wurtzite BeO in P63mc by Boltzmann equation in the hybrid HSE06 -> coherence fraction κ_C/κ_L at room temperature (HSE06, BTE) 0.00 %, anisotropy factor κ_lat(max)/κ_lat(min) at room temperature from the BTE with the HSE06 hybrid functional 1.01, lattice thermal conductivity along the least conductive direction at room temperature (BTE, HSE06) 386.10 W/(m K), average phonon linewidth-to-frequency ratio at room temperature from the Boltzmann transport equation with HSE06 0.20 %, average lattice thermal conductivity at room temperature (HSE06) 388.9 W/(m K); vs measured: thermal conductivity 270 W/(m K) (ceramic, 298 to 573 K)
MgSnP2 in I-42d by Boltzmann equation in the hybrid HSE06 -> coherence fraction κ_C/κ_L at room temperature (HSE06, BTE) 0.63 %, anisotropy factor κ_lat(max)/κ_lat(min) at room temperature from the BTE with the HSE06 hybrid functional 1.17, lattice thermal conductivity along the least conductive direction at room temperature (BTE, HSE06) 19.20 W/(m K), average phonon linewidth-to-frequency ratio at room temperature from the Boltzmann transport equation with HSE06 0.72 %, average lattice thermal conductivity at room temperature (HSE06) 20.3 W/(m K)
Ba2Hf7O16 in R-3 by Boltzmann equation in the hybrid HSE06 -> coherence fraction κ_C/κ_L at room temperature (HSE06, BTE) 14.26 %, anisotropy factor κ_lat(max)/κ_lat(min) at room temperature from the BTE with the HSE06 hybrid functional 1.50, lattice thermal conductivity along the least conductive direction at room temperature (BTE, HSE06) 3.97 W/(m K), average phonon linewidth-to-frequency ratio at room temperature from the Boltzmann transport equation with HSE06 2.74 %, average lattice thermal conductivity at room temperature from the Boltzmann transport equation (HSE06) 4.63 W/(m K), orientation-averaged phonon thermal conductivity at room temperature for a crystallite size of 20 nm, calculated with the HSE06 hybrid functional 2.25 W/(m K)
Hf3Ni3Sb4 in I-43d by Boltzmann equation in the hybrid HSE06 -> coherence fraction κ_C/κ_L at room temperature (HSE06, BTE) 6.30 %, anisotropy factor κ_lat(max)/κ_lat(min) at room temperature from the BTE with the HSE06 hybrid functional 1.00, lattice thermal conductivity along the least conductive direction at room temperature (BTE, HSE06) 3.30 W/(m K), average phonon linewidth-to-frequency ratio at room temperature from the Boltzmann transport equation with HSE06 0.94 %, average lattice thermal conductivity at room temperature (HSE06) 3.3 W/(m K); vs measured: thermal conductivity 2.7 W/(m K) (polycrystal, 295 K, measured total thermal conductivity)
ZnBe2Te3 in Cc by Boltzmann equation in the hybrid HSE06 -> coherence fraction κ_C/κ_L at room temperature (HSE06, BTE) 1.00 %, anisotropy factor κ_lat(max)/κ_lat(min) at room temperature from the BTE with the HSE06 hybrid functional 1.13, lattice thermal conductivity along the least conductive direction at room temperature (BTE, HSE06) 16.85 W/(m K), average phonon linewidth-to-frequency ratio at room temperature from the Boltzmann transport equation with HSE06 0.50 %, average lattice thermal conductivity at room temperature (HSE06) 18.1 W/(m K)
BeGeN2 in Pna2_1 by Boltzmann equation in the hybrid HSE06 -> coherence fraction κ_C/κ_L at room temperature (HSE06, BTE) 0.20 %, κ_L,max/κ_L,min (HSE06, 300 K) 1.06, phonon thermal conductivity κ_ph at room temperature in the direction of poorest heat conduction, calculated with HSE06 68.43 W/(m K), mean phonon Γ/ω (HSE06, 300 K) 0.2 %, average lattice thermal conductivity at room temperature from the Boltzmann transport equation (HSE06) 70.87 W/(m K)
CaGd2Te4 in P2/m by Boltzmann equation in the hybrid HSE06 -> coherence fraction κ_C/κ_L at room temperature (HSE06, BTE) 3.44 %, average phonon linewidth-to-frequency ratio at room temperature from the Boltzmann transport equation with HSE06 1.44 %
Ba6CeO8 in Fm-3m by Boltzmann equation in the hybrid HSE06 -> coherence fraction κ_C/κ_L at room temperature (HSE06, BTE) 23.45 %, anisotropy factor κ_lat(max)/κ_lat(min) at room temperature from the BTE with the HSE06 hybrid functional 1.00, lattice thermal conductivity along the least conductive direction at room temperature (BTE, HSE06) 1.60 W/(m K), mean phonon Γ/ω (HSE06, 300 K) 7.4 %, average lattice thermal conductivity at room temperature (HSE06) 1.6 W/(m K)
Rb2NaGaF6 in Fm-3m by Boltzmann equation in the hybrid HSE06 -> coherence fraction κ_C/κ_L at room temperature (HSE06, BTE) 11.00 %, anisotropy factor κ_lat(max)/κ_lat(min) at room temperature from the BTE with the HSE06 hybrid functional 1.00, lattice thermal conductivity along the least conductive direction at room temperature (BTE, HSE06) 2.02 W/(m K), average phonon linewidth-to-frequency ratio at room temperature from the Boltzmann transport equation with HSE06 5.70 %, average lattice thermal conductivity at room temperature (HSE06) 2 W/(m K)
Hf3O3N2 in Cmcm by Boltzmann equation in the hybrid HSE06 -> coherence fraction κ_C/κ_L at room temperature (HSE06, BTE) 1.96 %, anisotropy factor κ_lat(max)/κ_lat(min) at room temperature from the BTE with the HSE06 hybrid functional 1.43, lattice thermal conductivity along the least conductive direction at room temperature (BTE, HSE06) 12.89 W/(m K), average phonon linewidth-to-frequency ratio at room temperature from the Boltzmann transport equation with HSE06 1.33 %, average lattice thermal conductivity at room temperature from the Boltzmann transport equation (HSE06) 16.21 W/(m K), orientation-averaged phonon thermal conductivity at room temperature for a crystallite size of 20 nm, calculated with the HSE06 hybrid functional 4.56 W/(m K)
BaSr2Y2Cu2PtO10 in Cm by Boltzmann equation in the hybrid HSE06 -> coherence fraction κ_C/κ_L at room temperature (HSE06, BTE) 24.78 %, mean phonon Γ/ω (HSE06, 300 K) 4.0 %
ZnAl4As4Se in R3m by Boltzmann equation in the hybrid HSE06 -> coherence fraction κ_C/κ_L at room temperature (HSE06, BTE) 0.43 %, anisotropy factor κ_lat(max)/κ_lat(min) at room temperature from the BTE with the HSE06 hybrid functional 1.85, lattice thermal conductivity along the least conductive direction at room temperature (BTE, HSE06) 14.91 W/(m K), mean phonon Γ/ω (HSE06, 300 K) 0.5 %, average lattice thermal conductivity at room temperature (HSE06) 23.34 W/(m K)